Calculations on actinium oxychloride in P4/nmm, tetragonal with r²SCAN yield a ratio of bulk modulus to shear modulus of 2.06, a longitudinal sound velocity of 4.05 km s⁻¹, a shear sound velocity of 2.20 km s⁻¹, a mean sound speed of 2.45 km s⁻¹, a θD of 262 K and a minimum phonon thermal conductivity of 0.61 W m⁻¹ K⁻¹.
With r²SCAN, we obtain for Dy2SnS5 in Pbam, orthorhombic a ratio of bulk modulus to shear modulus of 1.75, a longitudinal sound velocity of 5.01 km s⁻¹, a shear sound velocity of 2.86 km s⁻¹, a mean sound speed of 3.17 km s⁻¹, a θD of 344 K and a minimum phonon thermal conductivity of 0.79 W m⁻¹ K⁻¹.
With r²SCAN, we obtain for Ce2Te4O11Cl2 in P-1, triclinic a ratio of bulk modulus to shear modulus of 1.53, a longitudinal sound velocity of 3.16 km s⁻¹, a shear sound velocity of 1.87 km s⁻¹, a mean sound speed of 2.07 km s⁻¹, a θD of 231 K and a minimum phonon thermal conductivity of 0.54 W m⁻¹ K⁻¹.
Calculations on FeNi5Zn2 in I4/mmm with r²SCAN (remark: metallic, and in good metals electrons carry most of the heat) yield a ratio of bulk modulus to shear modulus of 2.16, a longitudinal sound velocity of 5.81 km s⁻¹, a shear sound velocity of 3.11 km s⁻¹, a mean sound speed of 3.47 km s⁻¹, a θD of 461 K and a minimum phonon thermal conductivity of 1.3 W m⁻¹ K⁻¹.
Calculations on Mg13Ir in C2/m, monoclinic with r²SCAN (remark: metallic, and in good metals electrons carry most of the heat) yield a ratio of bulk modulus to shear modulus of 1.56, a longitudinal sound velocity of 5.61 km s⁻¹, a shear sound velocity of 3.29 km s⁻¹, a mean sound speed of 3.65 km s⁻¹, a θD of 394 K and a minimum phonon thermal conductivity of 0.89 W m⁻¹ K⁻¹.
With r²SCAN, we obtain for Ba3In2O6 in I4/mmm, tetragonal a ratio of bulk modulus to shear modulus of 2.40, a longitudinal sound velocity of 4.94 km s⁻¹, a shear sound velocity of 2.56 km s⁻¹, a mean sound speed of 2.86 km s⁻¹, a θD of 329 K and a minimum phonon thermal conductivity of 0.83 W m⁻¹ K⁻¹.
With r²SCAN, we obtain for CaNi2Cu3 in P6/mmm, hexagonal (remark: metallic, and in good metals electrons carry most of the heat) a ratio of bulk modulus to shear modulus of 2.13, a longitudinal sound velocity of 5.34 km s⁻¹, a shear sound velocity of 2.87 km s⁻¹, a mean sound speed of 3.21 km s⁻¹, a θD of 396 K and a minimum phonon thermal conductivity of 1.1 W m⁻¹ K⁻¹.
With r²SCAN, we obtain for Sr2MgPd3Ge4 in P-4m2, tetragonal (remark: metallic, and in good metals electrons carry most of the heat) a ratio of bulk modulus to shear modulus of 2.48, a longitudinal sound velocity of 4.37 km s⁻¹, a shear sound velocity of 2.24 km s⁻¹, a mean sound speed of 2.50 km s⁻¹, a θD of 273 K and a minimum phonon thermal conductivity of 0.66 W m⁻¹ K⁻¹.
Calculations on Ti2Co6B in Fm-3m, cubic with r²SCAN (remark: metallic, and in good metals electrons carry most of the heat) yield a ratio of bulk modulus to shear modulus of 2.14, a longitudinal sound velocity of 6.87 km s⁻¹, a shear sound velocity of 3.68 km s⁻¹, a mean sound speed of 4.11 km s⁻¹, a θD of 555 K and a minimum phonon thermal conductivity of 1.6 W m⁻¹ K⁻¹.
In the lab, RbMnF3 (Pm-3m) shows a longitudinal speed of sound of 5.109 km/s (cubic perovskite, 295 K, Hill average of single-crystal elastic constants, ultrasonic pulse), a transverse speed of sound of 2.811 km/s (cubic perovskite, 295 K, Hill average of single-crystal elastic constants, ultrasonic pulse) and a Debye temperature of 376.7 K (perovskite (cubic), 300 K, from elastic constants, from room-temperature elastic constants, Hill average, ultrasonic pulse). With r2SCAN+U, we obtain for perovskite rubidium manganese fluoride a ratio of bulk modulus to shear modulus of 2.05, a longitudinal sound velocity of 5.16 km s⁻¹, a shear sound velocity of 2.80 km s⁻¹, a mean sound speed of 3.13 km s⁻¹, a θD of 375 K and a minimum phonon thermal conductivity of 0.97 W m⁻¹ K⁻¹.
With r²SCAN, we obtain for CoRuSi in Pnma, orthorhombic (remark: metallic, and in good metals electrons carry most of the heat) a ratio of bulk modulus to shear modulus of 3.34, a longitudinal sound velocity of 6.11 km s⁻¹, a shear sound velocity of 2.83 km s⁻¹, a mean sound speed of 3.19 km s⁻¹, a θD of 415 K and a minimum phonon thermal conductivity of 1.3 W m⁻¹ K⁻¹.
Calculations on Sr2MgZrS5 in Cmc2_1, orthorhombic with r²SCAN yield a ratio of bulk modulus to shear modulus of 1.54, a longitudinal sound velocity of 4.54 km s⁻¹, a shear sound velocity of 2.68 km s⁻¹, a mean sound speed of 2.97 km s⁻¹, a θD of 308 K and a minimum phonon thermal conductivity of 0.67 W m⁻¹ K⁻¹.
With r²SCAN, we obtain for Nb2MoSb in Ama2, orthorhombic (remark: metallic, and in good metals electrons carry most of the heat) a ratio of bulk modulus to shear modulus of 1.94, a longitudinal sound velocity of 5.96 km s⁻¹, a shear sound velocity of 3.29 km s⁻¹, a mean sound speed of 3.67 km s⁻¹, a θD of 419 K and a minimum phonon thermal conductivity of 1.0 W m⁻¹ K⁻¹.
Calculations on CaPtAuAl2 in I4mm, tetragonal with r²SCAN (remark: metallic, and in good metals electrons carry most of the heat) yield a ratio of bulk modulus to shear modulus of 3.61, a longitudinal sound velocity of 3.99 km s⁻¹, a shear sound velocity of 1.79 km s⁻¹, a mean sound speed of 2.02 km s⁻¹, a θD of 224 K and a minimum phonon thermal conductivity of 0.58 W m⁻¹ K⁻¹.
With r²SCAN, we obtain for NdEr3S6 in P2_1/m, monoclinic a ratio of bulk modulus to shear modulus of 2.08, a longitudinal sound velocity of 4.67 km s⁻¹, a shear sound velocity of 2.53 km s⁻¹, a mean sound speed of 2.82 km s⁻¹, a θD of 295 K and a minimum phonon thermal conductivity of 0.67 W m⁻¹ K⁻¹.
Calculations on Na10SrSn12 in I-43m, cubic with r²SCAN yield a ratio of bulk modulus to shear modulus of 1.88, a longitudinal sound velocity of 3.13 km s⁻¹, a shear sound velocity of 1.74 km s⁻¹, a mean sound speed of 1.94 km s⁻¹, a θD of 184 K and a minimum phonon thermal conductivity of 0.37 W m⁻¹ K⁻¹.
Calculations on monoclinic MgB12C2 with r²SCAN yield a ratio of bulk modulus to shear modulus of 1.15, a longitudinal sound velocity of 13.8 km s⁻¹, a shear sound velocity of 8.76 km s⁻¹, a mean sound speed of 9.64 km s⁻¹, a θD of 1473 K and a minimum phonon thermal conductivity of 4.6 W m⁻¹ K⁻¹.
With r2SCAN+rVV10, we obtain for CH6CaN2O10Re2 in P-1, triclinic a ratio of bulk modulus to shear modulus of 2.29, a longitudinal sound velocity of 2.96 km s⁻¹, a shear sound velocity of 1.56 km s⁻¹, a mean sound speed of 1.74 km s⁻¹, a θD of 228 K and a minimum phonon thermal conductivity of 0.65 W m⁻¹ K⁻¹.
With r2SCAN+rVV10, we obtain for EuMn2Sb2 in P-3m1, trigonal a ratio of bulk modulus to shear modulus of 1.67, a longitudinal sound velocity of 3.67 km s⁻¹, a shear sound velocity of 2.12 km s⁻¹, a mean sound speed of 2.35 km s⁻¹, a θD of 234 K and a minimum phonon thermal conductivity of 0.49 W m⁻¹ K⁻¹.
Calculations on K3Ce(PO4)2 in P2_1/m, monoclinic with r2SCAN+U yield a ratio of bulk modulus to shear modulus of 2.11, a longitudinal sound velocity of 5.01 km s⁻¹, a shear sound velocity of 2.70 km s⁻¹, a mean sound speed of 3.01 km s⁻¹, a θD of 368 K and a minimum phonon thermal conductivity of 0.97 W m⁻¹ K⁻¹.
With r²SCAN, we obtain for TaP2O7 in P2_1, monoclinic a ratio of bulk modulus to shear modulus of 1.93, a longitudinal sound velocity of 5.14 km s⁻¹, a shear sound velocity of 2.85 km s⁻¹, a mean sound speed of 3.17 km s⁻¹, a θD of 392 K and a minimum phonon thermal conductivity of 1.0 W m⁻¹ K⁻¹.
Experiment gives NH4Br (solid, Pm-3m) a Debye temperature of 177 K (from elastic constants). Calculations on δ-ammonium bromide with r2SCAN+rVV10 yield a ratio of bulk modulus to shear modulus of 1.81, a longitudinal sound velocity of 4.04 km s⁻¹, a shear sound velocity of 2.28 km s⁻¹, a mean sound speed of 2.54 km s⁻¹, a θD of 344 K and a minimum phonon thermal conductivity of 0.99 W m⁻¹ K⁻¹.
With r2SCAN+U, we obtain for BiMnVO5 in P-1 a ratio of bulk modulus to shear modulus of 1.77, a longitudinal sound velocity of 4.18 km s⁻¹, a shear sound velocity of 2.37 km s⁻¹, a mean sound speed of 2.64 km s⁻¹, a θD of 328 K and a minimum phonon thermal conductivity of 0.87 W m⁻¹ K⁻¹.
Calculations on MnSnF4 in P-1, triclinic with r2SCAN+U yield a ratio of bulk modulus to shear modulus of 1.06, a longitudinal sound velocity of 3.48 km s⁻¹, a shear sound velocity of 2.25 km s⁻¹, a mean sound speed of 2.47 km s⁻¹, a θD of 301 K and a minimum phonon thermal conductivity of 0.74 W m⁻¹ K⁻¹.
In experiments on Mg2SiO4 (Fd-3m), the longitudinal speed of sound is 9.79 km/s (ringwoodite, anhydrous), the transverse speed of sound is 5.77 km/s (ringwoodite, anhydrous) and the Debye temperature is 1019 K (spinel (γ), 350 to 700 K, calorimetric, mean over 350-700 K, from heat capacity). In experiments on Mg2SiO4 (Pnma), the mean speed of sound is 5.553 km/s (measured elastic constants). Calculations on ringwoodite (magnesium orthosilicate) with r²SCAN yield a ratio of bulk modulus to shear modulus of 1.49, a longitudinal sound velocity of 10.1 km s⁻¹, a shear sound velocity of 6.01 km s⁻¹, a mean sound speed of 6.65 km s⁻¹, a θD of 940 K and a minimum phonon thermal conductivity of 2.8 W m⁻¹ K⁻¹.
With r²SCAN, we obtain for HfZrRhCu in Amm2, orthorhombic (remark: metallic, and in good metals electrons carry most of the heat) a ratio of bulk modulus to shear modulus of 5.46, a longitudinal sound velocity of 4.21 km s⁻¹, a shear sound velocity of 1.62 km s⁻¹, a mean sound speed of 1.83 km s⁻¹, a θD of 210 K and a minimum phonon thermal conductivity of 0.61 W m⁻¹ K⁻¹.
Calculations on Na2Cu2(P2O7)F2 in C2/c, monoclinic with r²SCAN yield a ratio of bulk modulus to shear modulus of 1.92, a longitudinal sound velocity of 5.17 km s⁻¹, a shear sound velocity of 2.86 km s⁻¹, a mean sound speed of 3.19 km s⁻¹, a θD of 420 K and a minimum phonon thermal conductivity of 1.2 W m⁻¹ K⁻¹.
With r2SCAN+rVV10, we obtain for C2H2N6 in P21/c a ratio of bulk modulus to shear modulus of 2.01, a longitudinal sound velocity of 4.77 km s⁻¹, a shear sound velocity of 2.61 km s⁻¹, a mean sound speed of 2.91 km s⁻¹, a θD of 411 K and a minimum phonon thermal conductivity of 1.3 W m⁻¹ K⁻¹.
With r2SCAN+rVV10, we obtain for Rb4RhGeCl12 in P4/mmm, tetragonal a ratio of bulk modulus to shear modulus of 1.90, a longitudinal sound velocity of 3.10 km s⁻¹, a shear sound velocity of 1.72 km s⁻¹, a mean sound speed of 1.92 km s⁻¹, a θD of 193 K and a minimum phonon thermal conductivity of 0.41 W m⁻¹ K⁻¹.
With r²SCAN, we obtain for LaMg6Ag4 in P-6m2, hexagonal (remark: metallic, and in good metals electrons carry most of the heat) a ratio of bulk modulus to shear modulus of 2.77, a longitudinal sound velocity of 4.09 km s⁻¹, a shear sound velocity of 2.02 km s⁻¹, a mean sound speed of 2.26 km s⁻¹, a θD of 242 K and a minimum phonon thermal conductivity of 0.58 W m⁻¹ K⁻¹.
With r²SCAN, we obtain for VCoCuAl in F-43m, cubic a ratio of bulk modulus to shear modulus of 2.46, a longitudinal sound velocity of 6.10 km s⁻¹, a shear sound velocity of 3.13 km s⁻¹, a mean sound speed of 3.51 km s⁻¹, a θD of 455 K and a minimum phonon thermal conductivity of 1.3 W m⁻¹ K⁻¹.
Calculations on YHf2Pd9 in P4/mmm, tetragonal with r²SCAN (remark: metallic, and in good metals electrons carry most of the heat) yield a ratio of bulk modulus to shear modulus of 2.05, a longitudinal sound velocity of 4.87 km s⁻¹, a shear sound velocity of 2.65 km s⁻¹, a mean sound speed of 2.95 km s⁻¹, a θD of 347 K and a minimum phonon thermal conductivity of 0.88 W m⁻¹ K⁻¹.